With PBEsol, we obtain for Pb3HfNb2O9 (Cmmm, orthorhombic) a formation energy of -2.3 eV/atom. Calculations on a 2D sheet of Au2Te2S with r²SCAN (remark: doubtful: it includes the strain energy of another functional's geometry) yield a formation energy of 0.1 eV/atom. With PBE, we obtain for MgCdZn2O4 (P3m1, trigonal) (P3m1 order with 30% unlike pairs) (remark: doubtful: it includes the strain energy of another functional's geometry) a formation energy of -1.6 eV/atom. With SevenNet-0 (machine-learned potential), we obtain for MgHfO3 (C2/m) a formation energy of -3.0 eV/atom. With PBE+D3, we obtain for Ba3Mg2HgB3O9F3 (R3, rhombohedral) (remark: doubtful: the cell isn't fully relaxed) a formation energy of -2.7 eV/atom. Calculations on Al4TeSeS2 (P3m1, trigonal) with rVV10 yield a formation energy of -0.7 eV/atom. Calculations on NaLiNb2S6 (R3, rhombohedral) with PBEsol yield a formation energy of -1.0 eV/atom. With PBE+D3(BJ), we obtain for TaSnTe4 (P2/m, monoclinic) a formation energy of -0.2 eV/atom. Calculations on Sr2Ag5Zn5 (P6mm, hexagonal) with PET-OMat-S (machine-learned potential) yield a formation energy of -0.2 eV/atom. With PET-OMat-S (machine-learned potential), we obtain for FeCo2Se4 (C2/m, monoclinic) a formation energy of -0.3 eV/atom. Calculations on CdSb (F-43m) with PET-OMat-S (machine-learned potential) yield a formation energy of 0.2 eV/atom. When CdSb (Pbca) is measured, the formation enthalpy is -14.4 kJ/mol (298 K). Calculations on Hf4W2BN (P-3m1, trigonal) with r²SCAN (remark: doubtful: it includes the strain energy of another functional's geometry) yield a formation energy of -0.3 eV/atom. Calculations on MoReSSe3 (P3m1, trigonal) with PBE+D3(BJ) yield a formation energy of -0.5 eV/atom. With PBEsol, we obtain for RbAu4Tl6 (P-6m2, hexagonal) a formation energy of -0.1 eV/atom. With MACE-MPA-0+D3(BJ) (machine-learned potential), we obtain for rutile GeO2 (P4_2/mnm, tetragonal) a formation energy of -1.9 eV/atom. Experimentally, GeO2 (P42/mnm) has a formation enthalpy of -580.1 kJ/mol, or -2.004 eV/atom (298.15 K). Calculations on Ca3SnSe4 (Pmmm) with r²SCAN yield a formation energy of -1.8 eV/atom. Calculations on W4Se7Te (Cm, monoclinic) with PET-OMat-S+D3(BJ) (machine-learned potential) yield a formation energy of -0.5 eV/atom. With SevenNet-l3i5 (machine-learned potential), we obtain for pyrite-type CuS2 (started as P21) (remark: doubtful: it includes the strain energy of another functional's geometry) a formation energy of -0.1 eV/atom. Calculations on Ni3GeO5 (P4/nmm, tetragonal) with PBE+U yield a formation energy of -1.5 eV/atom. With SevenNet-0+D3(BJ) (machine-learned potential), we obtain for Cu2GaAlO4 (P-3m1, trigonal) a formation energy of -1.7 eV/atom. Calculations on LiAsSe2 (C2/m, monoclinic) (started as C2/m) with PBEsol yield a formation energy of -0.5 eV/atom. Calculations on Pb2SiC (Cm, monoclinic) with PBEsol yield a formation energy of 0.5 eV/atom. With r²SCAN+D3(BJ)-ATM, we obtain for HfGeSi2O8 (Pm) a formation energy of -2.7 eV/atom. Calculations on MnCoPtPd (Pmmm) with MACE-MPA-0 (machine-learned potential) yield a formation energy of -0.2 eV/atom.